Calculated properties

DFT (r2SCAN) predicts that orthorhombic Cd3Li4P4Zn in No. 31 has a magnetization M of 0.00 μB/atom.

DFT (r2SCAN) predicts that cubic PRhS in No. 198 (remark: without LO-TO splitting) has a top zone-centre optical mode of 469 cm^-1.

r2SCAN+rVV10 gives herzenbergite (SSn) a calculated electronic band gap of 0.98 eV. When it is measured, the band gap is 1.01 eV (powder, diffuse reflectance spectroscopy).

DFT (r2SCAN) gives monoclinic Cl4Hg5 in No. 12 an Eg^dir (r2SCAN starting bands) of 2.31 eV.

DFT (r2SCAN) predicts that orthorhombic B2Ge2O8Sr in No. 62 has a magnetization M of 0.00 μB/atom.

DFT (r2SCAN) predicts that orthorhombic Ba2NiSi in No. 57 has an atomic volume of 28.0 Å3/atom.

DFT (r2SCAN) gives TeO2 in P-421m an average electron effective mass of 1.30 m_0.

DFT (r2SCAN) gives tetragonal BiSbTh2 in No. 123 an atomic volume of 33.3 Å3/atom.

DFT (r2SCAN) gives tetragonal BLiO4Si in No. 82 an atomic volume of 9.4 Å3/atom. Experiment gives it a volume of 9.29 Å³/atom (diffraction).

hybrid DFT (HSE06) predicts that orthorhombic GaGeLiO4 in No. 74 has an atomic volume of 9.8 Å3/atom. In the lab, GaGeLiO4 (R-3) shows a volume of 12.41 Å³/atom (diffraction).

hybrid DFT (HSE06) predicts that Cd(SCN)2 in Pnnm has a calculated Eg^dir of 4.52 eV.

r2SCAN, static, by perturbation theory predicts that rhombohedral HNaS in No. 160 has a static powder d_eff of 2.38 pm/V and a largest static nonlinear optical coefficient d for parallel polarisations of 3.35 pm/V.

phonons at Γ and the response to a field (r2SCAN+rVV10) predicts that monoclinic AlBr2I in No. 8 (temperature: 300, carriers: holes, doping: 19) has a DC dielectric constant specified in the AMSET settings of 6.9 and a ħω_po of 37 meV.

isotropic Eliashberg theory in PBEsol predicts that La2AcTl in P4/mmm has a superconducting critical temperature Tc from the isotropic Eliashberg equations of 9.2 K.

DD-r2SCANH with spin-orbit coupling gives monoclinic HRbS in No. 11 a DD-r²SCANH direct–fundamental gap difference Eg,dir − Eg of 0.00 eV.

DFT (r2SCAN) gives orthorhombic LaRe2Si2 in No. 74 an atomic volume of 18.5 Å3/atom. Experimentally, it has a volume of 18.08 Å³/atom (diffraction).

r2SCAN+rVV10 predicts that rhombohedral HgLaNaSe3 in No. 160 has a volumetric mass density of 5.82 g/cc, a decomposition energy (negative if stable) of 48 meV/atom and a cohesive energy per atom of 3.75 eV atom⁻¹.

isotropic Eliashberg theory in r2SCAN gives MoZnAl2 in I4/mmm a r2SCAN superconducting transition temperature from isotropic Eliashberg theory of 0.6 K.

DFT (PBEsol) gives tetragonal Cu2Si2Y in No. 139 a minimum eigenvalue of the electron-phonon resistivity tensor ρe-ph at 300 K of 8.70 μΩ-cm, a resistivity anisotropy ρ_max/ρ_min of 1.09 and a square-wire resistivity ρ (w = 8 nm, T = 300 K) of 25.5 μΩ-cm.

r2SCAN+rVV10 predicts that orthorhombic Cl7Nb2O in No. 42 has a volumetric mass density of 2.54 g/cc, a decomposition energy (negative if stable) of 51 meV/atom and a cohesive energy per atom of 4.31 eV atom⁻¹.

DFT (r2SCAN) predicts that hexagonal Ca2Os3Re in No. 194 has an E_form of 0.08 eV atom⁻¹.

r2SCAN+rVV10 gives monoclinic NiP8 in No. 8 an atomic volume of 17.5 Å3/atom.

r2SCAN+rVV10 gives triclinic Cs2FO3Ta in No. 1 a volumetric mass density of 6.66 g/cc, a decomposition energy (negative if stable) of 113 meV/atom and a cohesive energy per atom of 5.55 eV atom⁻¹.

DFT (r2SCAN) gives cubic Nb7Pt in No. 210 a magnetization M of 0.00 μB/atom.